DFT results

| Formula | Space group | Method | Remark | Energy of formation [eV/atom] | experiment |
|---|---|---|---|---|---|
| tetragonal germania | #141 | HSE06 hybrid DFT | doubtful: it includes the strain energy of another functional's geometry | -1.63 | GeO2 (P3221): formation enthalpy = -554.6 kJ/mol (powder, 298 K, fluorine combustion calorimetry) |
| trigonal Mo2 S4 Se2 Ti1 | #164 | vdW-DF-cx | doubtful: it includes the strain energy of another functional's geometry | -1.02 | - |
| orthorhombic Fe2 O5 Sr3 | #71 | DFT (PBEsol) | doubtful | -2.18 | - |
| trigonal S1 Se3 Ti1 W1 | #156 | HSE06 hybrid DFT | doubtful: it includes the strain energy of another functional's geometry | -0.80 | - |
| orthorhombic Al4 C1 O2 S2 | #36 | rMS-RPBEl | - | -1.38 | - |
| rhombohedral Cr1 Fe3 Zr2 | #166 | SOGGA | not the ground state | -0.23 | - |
| orthorhombic Sn1 Ti3 | #63 | MS-PBEl | doubtful: it includes the strain energy of another functional's geometry | -0.36 | - |
| Rb2ScInI2Br4 | P-1 | r2SCAN meta-GGA | - | -1.75 | - |
| tetragonal Al2 Mo1 Zn1 | #119 | optPBE-vdW | - | -0.24 | - |
| ScMgAu2 | P4/mmm | MS-B86bl | - | -0.80 | - |
| tetragonal F6 In1 Na1 Tl2 | #87 | DFT (PBEsol) | - | -2.28 | - |
| Eu2Ag2Al | Immm | HSE06 hybrid DFT | - | -0.29 | - |